Simulation summary

V2Cu3Ir3 in P-6m2 (in the unit cell of V2Ru3Ir3) was studied in DFT (LDA), where its near-Fermi-level density of states (DOS, window half-width ≈ 0.2 eV) equals 0.741 states/eV per atom. Within DFT-r2SCAN, KFeO3 in R3 is found to have a largest on-site spin moment of 2.427 μ_B. CuAu-I-type MnNi was studied in DFT-HSE06 (remark: doubtful: it relaxed to a cell whose proportions differ from the given one's by over 8%), where its atomic volume equals 13 Å^3/atom. In experiments on MnNi (P4/mmm), the volume is 11.89 Å³/atom (diffraction). WCu4Al in Cmmm was studied in DFT-PBEsol (remark: without LO-TO splitting), where its highest optical phonon frequency at Γ equals 357 cm⁻¹. Li4HgP2 in R-3m was studied in DFT-r2SCAN, where its harmonic mean of the directional hole effective masses equals 0.613 m0. CuBSSe in Cc was studied in DFT-r2SCAN, where its ΔHf equals -0.3 eV atom⁻¹. SbN9 in R-3 (at 6 GPa) was studied in ωB97X, where its calculated lowest direct band-gap energy E_dir equals 7.316 eV. Within PET-OMat-S+D3(BJ) (machine-learned potential), ZrSSe in P3m1 (at 4.5 GPa) is found to have an atomic volume of 21 Å^3/atom. Within vdW-DF2, PdPtSb2 in P-3m1 (remark: doubtful) is found to have a mean magnitude of the group velocity on the Fermi surface of 6.936 10⁵ m/s. NbMn4Cd in F-43m was studied in MACE-MPA-0 (machine-learned potential), where its K0 equals 156 GPa. LaPtSi in I41md was studied in DFT-HSE06, where its atomic volume equals 22 Å^3/atom. Within r2SCAN+D3(BJ), Ta2NbAsB2 in Amm2 is found to have a ΔHf of -0.1 eV atom⁻¹. Ga5In3P8 in P3m1 was studied in r2SCAN+rVV10, where its electron effective mass equals 0.19 m0. Within PET-OMat-S (machine-learned potential), Ti2RhNi in P4/mmm is found to have a K0 of 169 GPa. Within DFT-r2SCAN, TlAuI2 in C2/m (-0.5% [001] uniaxial strain) (remark: without LO-TO splitting) is found to have a highest optical phonon frequency at Γ of 198 cm⁻¹. PtAu in R-3m (in the unit cell of PtPd) was studied in BLYP, where its near-Fermi-level density of states (DOS, window half-width ≈ 0.2 eV) equals 0.583 states/eV per atom and its mean magnitude of the group velocity on the Fermi surface equals 6.483 10⁵ m/s. Cd3SnSe4 in I-42m (in the unit cell of Cd3ZnSe4) was studied in r2SCAN0, where its calculated band gap equals 2.0 eV. Within DFT-r2SCAN, Ba2SrRuS6 in I4/m is found to have an atomic volume of 25 Å^3/atom. Ba4InGa5Si2 in Imm2 was studied in optB88-vdW, where its near-Fermi-level density of states (DOS, window half-width ≈ 0.4 eV) equals 0.517 states/eV per atom. ZnY2O4 in Fd-3m was studied in DFT-HSE06, where its calculated band gap equals 4.3 eV. Within HSE12, RbNa2Sc3Te6 in Cm (remark: without LO-TO splitting) is found to have a highest optical phonon frequency at Γ of 259 cm⁻¹. Within DFT-HSE06, Cr4PtGaS8 in F-43m (remark: doubtful: the run may have ended in a false, metastable or unconverged electronic or spin state) is found to have a net magnetization of 0.9 Bohr magnetons per atom. Within DFT-PBEsol, NiPt3 in R-3m is found to have an atomic volume of 14 Å^3/atom. Ta2NbNi in P4/mmm was studied in MACE-MPA-0 (machine-learned potential), where its atomic volume equals 16 Å^3/atom. Within DFT-HSE06, SnSe2 in Fd-3m is found to have a calculated band gap of 1.1 eV. Experiment gives SnSe2 (phase not stated) a band gap of 1.0 eV (indirect, bulk). Ta2NiAu in P4mm was studied in SevenNet-0 (machine-learned potential) (remark: doubtful: it relaxed to a cell whose proportions differ from the given one's by over 8%), where its lowest zone-center optical phonon frequency (negative if imaginary) equals 70.83 cm⁻¹. Within DFT-PBEsol, ZnAg in I41/amd is found to have a near-Fermi-level density of states (DOS, window half-width ≈ 0.2 eV) of 0.176 states/eV per atom, a mean magnitude of the group velocity on the Fermi surface of 12.91 10⁵ m/s, a polarization-averaged intraband plasma energy of 8.070 eV, an in-plane Drude plasma frequency of 8.974 eV, a Drude plasma energy ħω_p along the c axis of 5.857 eV and a direction-averaged ρλ of 10.73 10⁻¹⁶ Ω m². Within DFT-r2SCAN, CsSrAs in P4/nmm is found to have a harmonic mean of the directional hole effective masses of 1.027 m0. Within HISS, La2Fe2AlSiC in Cm is found to have a near-Fermi-level density of states (DOS, window half-width ≈ 0.4 eV) of 0.244 states/eV per atom and a highest Gamma-point phonon wavenumber of the calculated cell of 804.1 cm⁻¹. CuInTeS in Cc was studied in DFT-PBEsol, where its ΔHf equals -0.3 eV atom⁻¹. Within DFT-HSE06, LaCu2GeSi in I4mm is found to have an atomic volume of 18 Å^3/atom. InBiTa2O8 in P-1 (-0.8% biaxial strain in the (001) plane) was studied in DFT-PBEsol, where its calculated band gap equals 3.1 eV.